{"formula": "cubic SrTiO3", "sg": "Pm-3m", "case": "-0.5% [001] uniaxial strain", "experiment": "unstrained SrTiO3 (perovskite, Pm-3m): smallest direct gap 3.75 eV (ellipsometry)", "xc": "B3LYP", "computed minimum direct band gap [eV]": 3.913}
{"formula": "GeO2", "sg": "R32", "experiment": "GeO2 (rutile, P42/mnm): band gap 4.6 eV", "xc": "HSE06@PBE", "computed minimum direct band gap [eV]": 5.007}
{"formula": "ordered In0.5Ga0.25Al0.25As", "sg": "Cm", "xc": "HSE06@PBE", "computed minimum direct band gap [eV]": 0.954}
{"formula": "Li2TaAsO6", "sg": "R-3", "case": "lattice fixed to that of Li2TaNbO6", "xc": "LDA", "computed minimum direct band gap [eV]": 2.268}
{"formula": "β-Si3N4", "sg": "P63/m", "experiment": "Si3N4 (Fd-3m): band gap 4.85 eV (powder, soft X-ray emission and absorption)", "xc": "HSE06@PBE", "computed minimum direct band gap [eV]": 6.037}
{"formula": "PbTiO3", "sg": "Pm-3m", "case": "lattice fixed to that of PbSnO3", "xc": "r2SCAN", "computed minimum direct band gap [eV]": 2.004}
{"formula": "ordered WS1.5Se0.5", "sg": "Cm", "case": "2 GPa", "xc": "PBE0@PBE", "computed minimum direct band gap [eV]": 2.632}
{"formula": "high quartz (SiO2)", "experiment": "SiO2 (P42/mnm): optical gap 8.75 eV (single crystal, 290 K, optical absorption threshold)", "xc": "HSE06@PBE", "computed minimum direct band gap [eV]": 7.571}
{"formula": "CsMgCl3", "sg": "R-3m", "experiment": "CsMgCl3 (P63/mmc): band gap 8.5 eV", "xc": "B3LYP", "computed minimum direct band gap [eV]": 7.042}
{"formula": "RbCuTe", "sg": "P4/nmm", "case": "(001) biaxial strain, ε = +1%", "xc": "PBEsol", "computed minimum direct band gap [eV]": 0.437}
{"formula": "Na2H2OTe", "sg": "Pm", "case": "-2% [010] uniaxial strain", "xc": "PBEsol", "computed minimum direct band gap [eV]": 1.400}
{"formula": "BaSrHf2O6", "sg": "P4/mmm", "xc": "HSE06@PBE", "computed minimum direct band gap [eV]": 5.711}